rhombohedral ZnIn$_2$S$_4$ (R3m, #160) | r²SCAN+D3(BJ) | V/N 22.7 A^3/atom [experiment: volume = 22.65 Å³/atom (diffraction)]
HfSiC2 (R3m) | SCAN+rVV10 | V/N 12.9 A^3/atom